First-principles data

PBEsol gives MnCoFe$_4$O$_8$ [F$\bar{4}$3m] a calculated density of 5.863 g/cc, an average nearest-neighbor distance of 1.918 angstrom, a unit-cell edge length a of 8.078 angstrom, a mean nearest-neighbour (NN) distance of cobalt for a coordination number of 4 of 1.901 angstrom and a mean nearest-neighbour (NN) distance of manganese for a coordination number of 4 of 1.931 angstrom. As measured, Mn0.5Co0.5Fe2O4 (alloy, spinel, Fd-3m) has a density of 5.18 g/cm³ (powder, X-ray density, ball milled from metal oxides, minor impurity phase, X-ray diffraction).
PBEsol gives Cs$_3$RbSe$_6$ [Cm] a calculated density of 4.525 g/cc, an average nearest-neighbor distance of 2.840 angstrom, a unit-cell edge length a of 11.56 angstrom, a unit cell dimension b of 7.641 angstrom, a unit-cell edge length c of 7.961 angstrom and a lattice angle β of the conventional cell of 90.43 degrees.
PBE gives LiInAg6O4 [R-3m] a calculated density of 6.184 g/cc, an average nearest-neighbor distance of 2.051 angstrom, a unit-cell edge length a of 6.814 angstrom, a unit-cell edge length c of 16.69 angstrom, a mean nearest-neighbour (NN) distance of lithium for a coordination number of 2 of 1.897 angstrom and a mean nearest-neighbour (NN) distance of indium for a coordination number of 2 of 2.228 angstrom.
PBE+D3(BJ) gives LiH$_4$N$_3$C$_3$O$_4$ [P$\bar{1}$] a calculated density of 1.844 g/cc, an average nearest-neighbor distance of 1.206 angstrom, a unit-cell edge length a of 3.406 angstrom, a unit cell dimension b of 9.020 angstrom, a unit-cell edge length c of 9.030 angstrom and a mean nearest-neighbour (NN) distance of lithium for a coordination number of 11 of 2.433 angstrom.
PBEsol predicts that AgIr [P4/mmm] has a calculated density of 16.27 g/cc, an average nearest-neighbor distance of 2.672 angstrom, a mean nearest-neighbour (NN) distance of iridium for a coordination number of 12 of 2.796 angstrom and a mean nearest-neighbour (NN) distance of silver for a coordination number of 12 of 2.796 angstrom.
PBEsol predicts that CoNiPt$_2$ [I4/mmm] has a calculated density of 16.37 g/cc, an average nearest-neighbor distance of 2.613 angstrom, a unit-cell edge length a of 3.777 angstrom, a unit-cell edge length c of 7.224 angstrom, a mean nearest-neighbour (NN) distance of cobalt for a coordination number of 12 of 2.632 angstrom and a mean nearest-neighbour (NN) distance of nickel for a coordination number of 12 of 2.632 angstrom.
PBEsol predicts that LaTaO$_4$ (lanthanum orthotantalate) [P2/c] has a calculated density of 7.832 g/cc, an average nearest-neighbor distance of 2.006 angstrom, a unit-cell edge length a of 5.301 angstrom, a unit cell dimension b of 5.670 angstrom, a unit-cell edge length c of 5.457 angstrom and a lattice angle β of the conventional cell of 97.08 degrees.
r2SCAN predicts that cubic double perovskite strontium nickel tungstate has a calculated density of 6.936 g/cc, an average nearest-neighbor distance of 2.105 angstrom, a unit-cell edge length a of 7.894 angstrom and a mean nearest-neighbour (NN) distance of strontium for a coordination number of 12 of 2.792 angstrom. As measured, Sr2NiWO6 (tetragonal double perovskite, I4/m) has a density of 6.97 g/cm³ (powder, nanostructure, 292 K, X-ray density, nanocrystalline, 49 nm crystallites, XRD Rietveld refinement).
PBEsol predicts that HfTi2Zr3N4 [Cm] has a calculated density of 7.658 g/cc, an average nearest-neighbor distance of 2.136 angstrom, a unit-cell edge length a of 15.35 angstrom, a unit cell dimension b of 3.166 angstrom, a unit-cell edge length c of 5.391 angstrom and a lattice angle β of the conventional cell of 91.61 degrees.
PBEsol gives W$_2$CoIr$_3$ [R$\bar{3}$m] (remark: not the ground state) a calculated density of 19.41 g/cc, an average nearest-neighbor distance of 2.540 angstrom, a unit-cell edge length a of 5.084 angstrom, a unit-cell edge length c of 11.51 angstrom, a mean nearest-neighbour (NN) distance of cobalt for a coordination number of 6 of 2.415 angstrom and a mean nearest-neighbour (NN) distance of iridium for a coordination number of 6 of 2.500 angstrom.
PBEsol predicts that HfGe$_5$N$_4$O$_6$ [Cm] has a calculated density of 6.384 g/cc, an average nearest-neighbor distance of 1.921 angstrom, a unit-cell edge length a of 9.794 angstrom, a unit cell dimension b of 3.806 angstrom, a unit-cell edge length c of 9.682 angstrom and a lattice angle β of the conventional cell of 91.46 degrees.
PBEsol predicts that Sc$_4$PdPt$_3$Sb$_4$ [P$\bar{4}$3m] has a calculated density of 8.991 g/cc, an average nearest-neighbor distance of 2.724 angstrom, a unit-cell edge length a of 6.307 angstrom, a mean nearest-neighbour (NN) distance of palladium for a coordination number of 8 of 2.729 angstrom and a mean nearest-neighbour (NN) distance of platinum for a coordination number of 8 of 2.732 angstrom.
PBEsol predicts that Ir$_2$PdNiGe$_4$ [Pm] has a calculated density of 11.62 g/cc, an average nearest-neighbor distance of 2.428 angstrom, a unit-cell edge length a of 5.489 angstrom, a unit cell dimension b of 3.588 angstrom, a unit-cell edge length c of 6.095 angstrom and a lattice angle β of the conventional cell of 90.30 degrees.
PBEsol gives YScTa2Ga4As4 [C222] a calculated density of 8.630 g/cc, an average nearest-neighbor distance of 2.689 angstrom, a unit-cell edge length a of 8.848 angstrom, a unit cell dimension b of 9.070 angstrom, a unit-cell edge length c of 5.152 angstrom and a mean nearest-neighbour (NN) distance of scandium for a coordination number of 10 of 2.828 angstrom.
PBE gives TiRuV$_2$O$_6$ [R3] a calculated density of 5.593 g/cc, an average nearest-neighbor distance of 1.974 angstrom, a unit-cell edge length a of 4.969 angstrom, a unit-cell edge length c of 14.44 angstrom, a mean nearest-neighbour (NN) distance of titanium for a coordination number of 6 of 2.011 angstrom and a mean nearest-neighbour (NN) distance of ruthenium for a coordination number of 6 of 2.087 angstrom.
PBEsol predicts that SnSi$_3$Ge$_4$ [P$\bar{4}$3m] has a calculated density of 4.474 g/cc, an average nearest-neighbor distance of 2.442 angstrom, a unit-cell edge length a of 5.679 angstrom, a mean nearest-neighbour (NN) distance of silicon for a coordination number of 4 of 2.424 angstrom and a mean nearest-neighbour (NN) distance of tin for a coordination number of 4 of 2.573 angstrom.
PBEsol gives CsRbK$_2$Se$_6$ [Cm] a calculated density of 4.047 g/cc, an average nearest-neighbor distance of 2.800 angstrom, a unit-cell edge length a of 10.84 angstrom, a unit cell dimension b of 7.613 angstrom, a unit-cell edge length c of 7.665 angstrom and a lattice angle β of the conventional cell of 91.36 degrees.
PBEsol predicts that Li$_2$Ga$_2$SeS$_3$ [Cm] has a calculated density of 3.306 g/cc, an average nearest-neighbor distance of 2.288 angstrom, a unit-cell edge length a of 13.16 angstrom, a unit cell dimension b of 3.832 angstrom, a unit-cell edge length c of 6.638 angstrom and a lattice angle β of the conventional cell of 99.73 degrees.
r2SCAN gives Sr$_2$HfTiO$_6$ [I4/m] a calculated density of 6.469 g/cc, an average nearest-neighbor distance of 2.109 angstrom, a unit-cell edge length a of 5.629 angstrom, a unit-cell edge length c of 8.062 angstrom, a mean nearest-neighbour (NN) distance of hafnium for a coordination number of 6 of 2.061 angstrom and a mean nearest-neighbour (NN) distance of titanium for a coordination number of 6 of 1.967 angstrom.
LDA gives In$_5$GaAs$_3$P$_3$ [Pm] a calculated density of 5.285 g/cc, an average nearest-neighbor distance of 2.496 angstrom, a unit-cell edge length a of 7.180 angstrom, a unit cell dimension b of 4.147 angstrom, a unit-cell edge length c of 10.15 angstrom and a lattice angle β of the conventional cell of 90.15 degrees.
PBEsol predicts that Zn2CdS3 [Cmc21] has a calculated density of 4.489 g/cc, an average nearest-neighbor distance of 2.355 angstrom, a unit-cell edge length a of 11.69 angstrom, a unit cell dimension b of 6.753 angstrom, a unit-cell edge length c of 6.360 angstrom and a mean nearest-neighbour (NN) distance of zinc for a coordination number of 4 of 2.324 angstrom.
PBEsol predicts that K$_2$AlInTe$_4$ [I$\bar{4}$2m] has a calculated density of 4.722 g/cc, an average nearest-neighbor distance of 2.901 angstrom, a unit-cell edge length a of 8.512 angstrom, a unit-cell edge length c of 7.089 angstrom, a mean nearest-neighbour (NN) distance of indium for a coordination number of 4 of 2.807 angstrom and a mean nearest-neighbour (NN) distance of aluminum for a coordination number of 4 of 2.662 angstrom.
PBEsol predicts that AlGaN$_2$ [P3m1] has a calculated density of 4.742 g/cc, an average nearest-neighbor distance of 1.909 angstrom, a mean nearest-neighbour (NN) distance of aluminum for a coordination number of 4 of 1.904 angstrom and a mean nearest-neighbour (NN) distance of gallium for a coordination number of 4 of 1.940 angstrom.
PBEsol gives PtAuSn$_3$Ge$_5$ [P1] a calculated density of 9.082 g/cc, an average nearest-neighbor distance of 2.650 angstrom, a unit-cell edge length a of 6.102 angstrom, a unit cell dimension b of 6.167 angstrom, a unit-cell edge length c of 6.190 angstrom and a mean nearest-neighbour (NN) distance of tin for a coordination number of 4 of 2.829 angstrom.
PBE predicts that Na$_4$Cl$_3$F [Pm$\bar{3}$m] has a calculated density of 2.148 g/cc, an average nearest-neighbor distance of 2.759 angstrom, a unit-cell edge length a of 5.518 angstrom, a mean nearest-neighbour (NN) distance of fluorine for a coordination number of 6 of 2.759 angstrom and a mean nearest-neighbour (NN) distance of chlorine for a coordination number of 6 of 2.759 angstrom.
r2SCAN gives Mg$_6$Zn$_5$In [Imm2] a calculated density of 4.221 g/cc, an average nearest-neighbor distance of 2.682 angstrom, a unit-cell edge length a of 8.741 angstrom, a unit cell dimension b of 9.695 angstrom, a unit-cell edge length c of 5.455 angstrom and a mean nearest-neighbour (NN) distance of indium for a coordination number of 12 of 3.078 angstrom.
r2SCAN+D3(BJ) predicts that W2Ti2S5Te3 [Cm] has a calculated density of 6.573 g/cc, an average nearest-neighbor distance of 2.482 angstrom, a unit-cell edge length a of 26.15 angstrom, a unit cell dimension b of 3.312 angstrom, a unit-cell edge length c of 5.932 angstrom and a lattice angle β of the conventional cell of 98.15 degrees.
PBE gives GeBi2Se2Te2 [Pmm2] a calculated density of 6.553 g/cc, an average nearest-neighbor distance of 2.817 angstrom, a unit-cell edge length a of 5.979 angstrom, a unit cell dimension b of 6.135 angstrom, a unit-cell edge length c of 12.49 angstrom and a mean nearest-neighbour (NN) distance of bismuth for a coordination number of 6 of 3.074 angstrom.
PBEsol predicts that GeSiO4 [C2221] has a calculated density of 2.947 g/cc, an average nearest-neighbor distance of 1.666 angstrom, a unit-cell edge length a of 10.00 angstrom, a unit cell dimension b of 10.01 angstrom, a unit-cell edge length c of 7.415 angstrom and a mean nearest-neighbour (NN) distance of germanium for a coordination number of 4 of 1.750 angstrom.
r2SCAN gives A15 Nb$_3$In a calculated density of 8.743 g/cc, an average nearest-neighbor distance of 2.732 angstrom, a unit-cell edge length a of 5.307 angstrom and a mean nearest-neighbour (NN) distance of indium for a coordination number of 12 of 2.967 angstrom. In experiments on Nb3In (Pm-3n), a = 5.303 Å (experimental column of Table I).
PBE gives Ba$_4$AlFeNb$_2$O$_{12}$ [Amm2] a calculated density of 6.219 g/cc, an average nearest-neighbor distance of 2.125 angstrom, a unit-cell edge length a of 8.206 angstrom, a unit cell dimension b of 8.079 angstrom, a unit-cell edge length c of 8.136 angstrom and a mean nearest-neighbour (NN) distance of iron for a coordination number of 6 of 2.110 angstrom.
PBEsol predicts that SrLi [Pm$\bar{3}$m] has a calculated density of 2.135 g/cc, an average nearest-neighbor distance of 3.628 angstrom, a mean nearest-neighbour (NN) distance of strontium for a coordination number of 8 of 3.628 angstrom and a mean nearest-neighbour (NN) distance of lithium for a coordination number of 8 of 3.628 angstrom.